First-principles data

Mo$_{2}$Re$_{2}$SSe$_{7}$ (P3m1), at 4 GPa by r2SCAN+D3(BJ) → theoretical E$_{g}$ 0.0 eV
Na$_{2}$ClF (P4/mmm) by SevenNet-l3i5 (machine-learned potential) → volume 19 Å3/atom
BaSi (barium monosilicide) (Cmcm), +3% biaxial strain parallel to (001), zero out-of-plane strain by PBE (remark: doubtful) → average electron speed at the Fermi level 3.067 10⁵ m/s
Pd$_{2}$As (Cmc2$_{1}$), under biaxial strain of -1.5% in the (001) plane by PBE → volume 16 Å3/atom [experiment: unstrained Pd2As (Cmc21): volume 14.98 Å³/atom (diffraction)]
NaCl-type tin monosulfide by PBEsol → volume 24 Å3/atom [experiment: volume 24.39 Å³/atom (diffraction)]
fluorite-type platinum dialuminide by WC → ΔE$_{f}$ -0.9 eV/atom [experiment: formation enthalpy -252 kJ/mol (quoted from the de Boer and Pretorius compilations)]
Ir$_{5}$Rh (Pmm2) by LDA → theoretical E$_{g}$ 0.0 eV
MgZnSe$_{2}$ (P3m1), under biaxial strain of +1.6% in the (0001) plane by vdW-DF-cx → energy relative to the unstrained structure 3.771 meV/atom, avg. in-plane stress (+ = tension) 1.363 GPa
ZnSiN$_{2}$ (zinc silicon nitride) (R3m) by PBE → softest optical mode frequency at q = 0 (negative if unstable) 164.4 cm^-1
TaNb$_{2}$C$_{3}$ (Immm), under biaxial strain of -2.4% in the (100) plane by PBE → lattice constant a 3.220 Å, b lattice parameter 4.373 Å, lattice parameter c 9.282 Å, density 10.23 g/cc, mean nearest-neighbor separation 2.187 Å, d$_{min}$(Nb–first shell) 2.187 Å
C15 LaPt$_{2}$ by PBEsol (remark: doubtful) → volume 19 Å3/atom [experiment: volume 19.63 Å³/atom (diffraction)]
Zn$_{3}$S$_{2}$Se (P3m1), under biaxial strain of +3% in the (0001) plane by GLLB-SC → electron effective mass m* 0.17 mₑ
TiO$_{2}$ (titanium dioxide) (P4$_{2}$/mnm), same cell size and shape as SnO$_{2}$ by PET-OMAD-S+D3(BJ) (machine-learned potential) → K$_{0}$ 99 GPa [experiment: unstrained TiO2 (rutile, P42/mnm): bulk modulus 217.1 GPa (isotropic polycrystalline average)]
Fe$_{2}$CoPd (Imm2), same cell size and shape as Fe$_{2}$CoNi by LDA → D(E) averaged from about 0.2 eV below to about 0.2 eV above E$_{F}$ 1.384 states/eV per atom, average electron speed at the Fermi level 2.220 10⁵ m/s, spin polarization near the Fermi level 10.04 %, maximum atom-resolved spin moment 2.132 μB
In$_{8}$P$_{3}$As$_{2}$Sb$_{3}$ (P3m1) by PET-MAD-S 1.6 (machine-learned potential) → arithmetic mean of the Voigt and Reuss shear moduli 24.49 GPa, VRH-averaged elastic modulus E 63.70 GPa, elastic constant C$_{11}$ 86.31 GPa, elastic constant C$_{12}$ 38.10 GPa, elastic constant C$_{13}$ 31.31 GPa, elastic constant C$_{33}$ 106.1 GPa
Hg$_{2}$SeTe (R-3m), at 1 GPa by PBE → volume change -1.846 %
Cd$_{2}$Hg$_{2}$SeTe$_{3}$ (Pmm2) by PW91 (remark: doubtful: it includes the strain energy of another functional's geometry) → ΔE$_{f}$ -0.3 eV/atom
ilmenite-type magnesium metastannate by PBEsol → lattice constant a 5.279 Å, lattice parameter c 14.10 Å, density 5.593 g/cc, mean nearest-neighbor separation 2.045 Å, d$_{min}$(O–first shell) 2.041 Å, maximum distance from O to its first-shell neighbors 2.189 Å [experiment: a = 5.234 Å (rhombohedral)]
BiSb$_{3}$Se$_{2}$Te$_{4}$ (Cm), +0.75% uniaxial strain parallel to [010] by PBE+D3(BJ) → energy relative to the unstrained structure 0.287 meV/atom, σ$_{uniaxial}$ (tensile > 0) 0.418 GPa
YLiOS (P3m1) by MACE-MPA-0 (machine-learned potential) → arithmetic mean of the Voigt and Reuss shear moduli 26.23 GPa, VRH-averaged elastic modulus E 70.71 GPa, elastic constant C$_{11}$ 124.3 GPa, elastic constant C$_{12}$ 79.42 GPa, elastic constant C$_{13}$ 24.17 GPa, elastic constant C$_{33}$ 192.2 GPa
omega-phase titanium by RPBE → volume 18 Å3/atom [experiment: Ti (P63/mmc): volume 17.66 Å³/atom (diffraction)]
Ag$_{5}$CuSn$_{2}$ (Pm), -1.5% strain along the [001] axis, no transverse cell relaxation by PET-MAD-S 1.6 (machine-learned potential) → energy relative to the unstrained structure 1.331 meV/atom, σ$_{uniaxial}$ (tensile > 0) -1.627 GPa
Ta$_{2}$Mo$_{2}$O$_{11}$ (R-3m), at 8 GPa by PBE+D3(BJ) (remark: without LO-TO splitting) → highest optical phonon frequency at Γ 1066 cm^-1
trigonal selenium, at 6 GPa by PET-MAD-S 1.6+D3(BJ) (machine-learned potential) (remark: without LO-TO splitting) → highest optical phonon frequency at Γ 219 cm^-1 [experiment: Se (P3221) at ambient pressure: highest zone-centre phonon 237 cm⁻¹ (Raman-active A1 mode)]
MgZnO$_{2}$ (Pmn2$_{1}$), +3% strain along the [010] axis, no transverse cell relaxation by PBE+D3(BJ) → electron effective mass m* 0.28 mₑ
CoCuInAl (P4mm) by PBE → magnetization M 0.1 μB per atom
CaAl2Si2 (P-3m1) by SevenNet-0 (machine-learned potential) → softest optical mode frequency at q = 0 (negative if unstable) 87.99 cm^-1
YSc$_{2}$GaN$_{4}$ (P4/mmm), under biaxial strain of +1.5% in the (001) plane by PBE → volume 12 Å3/atom
SnSiO$_{4}$ (Cmmm), +1.6% uniaxial strain parallel to [100] by PBEsol → maximum distance from Si to its first-shell neighbors 1.857 Å, mean lateral strain ε$_{lat}$ -0.326 %
In$_{6}$Te$_{3}$Se$_{2}$S (Cm), +2.25% shear, axes [010] and [001] by MACE-MPA-0+D3(BJ) (machine-learned potential) → energy relative to the unstrained structure 0.350 meV/atom, shear stress 0.157 GPa
CoNiAl (F-43m) by SevenNet-l3i5 (machine-learned potential) → arithmetic mean of the Voigt and Reuss shear moduli 29.11 GPa, VRH-averaged elastic modulus E 81.69 GPa, elastic constant C$_{11}$ 182.4 GPa, elastic constant C$_{12}$ 119.7 GPa, elastic constant C$_{44}$ 27.72 GPa, Poisson's ratio ν$_{H}$ in the Hill approximation 0.403
MnCrC$_{2}$ (Amm2) by PET-OMat-S (machine-learned potential) → ΔE$_{f}$ 0.4 eV/atom